PBEsol run on layered MoLiO2 in R-3m, #166, at a pressure of 4 GPa finished: min. optical phonon freq. at Γ (imag. as negative) = 283.0 cm-1
r2SCAN run on Ga2In4P3As3 in P3m1, #156 finished: mean atomic volume = 25.2 Å³/atom
PBEsol run on Al4PAs3 in Amm2 finished: min. optical phonon freq. at Γ (imag. as negative) = 70.96 cm-1
PET-OMAD-S (machine-learned potential) run on KScSe2 in P-3m1 finished: mean atomic volume = 25.6 Å³/atom
r2SCAN run on NbYO4 in P2/c, #13, with the lattice vectors of InNbO4 finished: calculated lowest direct bandgap = 4.119 eV; vs expt.: unstrained NbYO4 (monoclinic fergusonite, C2/c): band gap 4.55 eV (powder, UV-vis diffuse reflectance)
LDA+SOC run on MgCaPH in P4/nmm, #129 (remark: without LO-TO splitting) finished: maximum zone-center phonon frequency (no LO-TO splitting) = 948 cm-1
PBEsol run on Li4LuLa3O4 in I4mm, #107 finished: enthalpy of formation = -1.89 eV atom⁻¹
B3PW91 run on Ag3ScAs2O8 in C2/m, #12, uniaxial [010] strain of +1% finished: calculated energy band gap = 2.91 eV